Simulation summary

PET-OMAD-S+D3(BJ) (machine-learned potential) gives NaTaS3 in R3c (remark: doubtful: the cell is unstable against strain in DFT) a C11 of 101.5 GPa, a C12 of 78.00 GPa, a C13 of 43.99 GPa, a C33 of 81.12 GPa and a C44 of -5.23 GPa.
HSE06 predicts that ordered Mg0.5Zn0.5O in Pmc2_1 (+3% strain applied along the [100] axis) has a theoretical band gap Eg of 3.79 eV. When Mg0.5Zn0.5O (alloy, P63mc) is measured, the band gap is 4.5 eV (film).
GGA-PBEsol predicts that YAuOSe in R3m has a theoretical band gap Eg of 0.00 eV.
GGA-PBEsol gives WTi2VO8 in C222 a V/N of 11.4 Å³ per atom.